DFT results

MACE-MPA-0 (machine-learned potential) gives the tetragonal Sc$_2$MoO$_6$(001) surface (P4$_2$/mnm, No. 136) (18.5 Å thin film) a specific surface energy of 1.15 J/m^2. DFT-HSE06 gives triclinic Si$_7$C$_3$Ge$_4$ (P1, No. 1) a mean density of states in a window of roughly ±0.4 eV centred on E$_F$ of 0.047 states/eV per atom. DFT-HSE06 predicts that the tetragonal SrPd$_4$In$_6$(100) surface (I-42m, No. 121) (10.5 Å thin film) has a mean density of states in a window of roughly ±0.2 eV centred on E$_F$ of 0.476 states/eV per atom. DFT-PBEsol gives the cubic TiFe$_2$Ga(110) surface (Fm-3m, No. 225) (8.1 Å thin film) (remark: doubtful) a theoretical E$_g$ of 0.00 eV. DFT-r2SCAN gives the tetragonal Ca$_3$Mg$_4$Sc(110) surface (P4/mmm, No. 123) (8.0 Å thin film) a specific surface energy of 0.73 J/m^2. WC predicts that CaHgI2 (R-3m) (remark: doubtful: it relaxed to a cell whose proportions differ from the given one's by over 8%) has a Debye temperature Θ$_D$ from the average sound velocity of 108.6 K. HSE06+D3(BJ) predicts that a neutral sulfur self-interstitial in rhombohedral ordered In$_{0.25}$Ga$_{0.75}$S (R3m, No. 160) (32-atom supercell, elemental reference states) (remark: doubtful: it includes the strain energy of another functional's geometry) has a formation energy of 1.65 eV. DFT-r2SCAN gives cubic Au$_4$Al (P2$_1$3, No. 198) a V/N of 17.0 Å^3/atom. In the lab, it shows a volume of 16.59 Å³/atom (diffraction). DFT-r2SCAN predicts that the orthorhombic ordered Mg$_{0.4}$Cd$_{0.4}$Hg$_{0.2}$Te(100) surface (Imm2, No. 44) (4.6 Å thin film) has an ionization energy of 5.79 eV. PBE0 predicts that a substitutional fluorine impurity at the carbon site (site 1 of 3) in 6H-silicon carbide (P6$_3$mc, No. 186) (site fraction 1/24) (remark: doubtful) has a total spin moment per cell of 0.500 μ_B and a maximum site-projected spin moment of 0.005 μ_B. PET-OMat-S (machine-learned potential) gives CoNiB (Fdd2) a G$_{VRH}$ of 76.59 GPa, an E$_{VRH}$ of 206.3 GPa, a Voigt-Reuss-Hill Poisson ratio ν$_{VRH}$ of 0.347, a speed of sound (longitudinal, polycrystalline) of 6.571 km/s, a transverse elastic wave velocity in the polycrystal of 3.182 km/s and a Debye temperature Θ$_D$ from the average sound velocity of 504.5 K. DFT-HSE06 gives a substitutional bismuth impurity at the copper site in infinite-layer SrCuO$_2$ (P4/mmm, No. 123) (site fraction 1/8) (remark: doubtful: it includes the strain energy of another functional's geometry) a substitution energy of 0.05 eV.